r2SCAN predicts that Pt3Ag2Cu (P-3m1) has a lattice parameter along the a axis of 2.769 Å, a c of 13.74 Å, a ρ of 15.73 g/cc, a mean NN distance of 2.697 Å, a shortest Pt nearest-neighbour distance of 2.624 Å and a longest Pt bond length in the first coordination shell of 2.886 Å.
r2SCAN gives Pt₃Co (No. 166) a lattice parameter along the a axis of 2.728 Å, a c of 26.86 Å, a ρ of 18.53 g/cc and a mean NN distance of 2.633 Å.
r2SCAN gives wurtzite gallium monoarsenide (-0.5% (11-20) biaxial strain) a lattice parameter along the a axis of 3.981 Å, a c of 6.556 Å, a ρ of 5.318 g/cc, a mean NN distance of 2.443 Å, a shortest As nearest-neighbour distance of 2.443 Å and a longest As bond length in the first coordination shell of 2.453 Å. As measured, unstrained GaAs (F-43m) has a density of 5.31 g/cm³ (crystalline). As measured, unstrained GaAs (P63mc) has a = 3.989, c = 6.564 Å (powder).
r2SCAN gives B₂PSb (No. 160) (+1.5% (0001) biaxial strain) a lattice parameter along the a axis of 3.521 Å, a c of 17.02 Å, a ρ of 4.753 g/cc, a mean NN distance of 2.047 Å, a shortest P nearest-neighbour distance of 1.933 Å and a longest P bond length in the first coordination shell of 2.121 Å.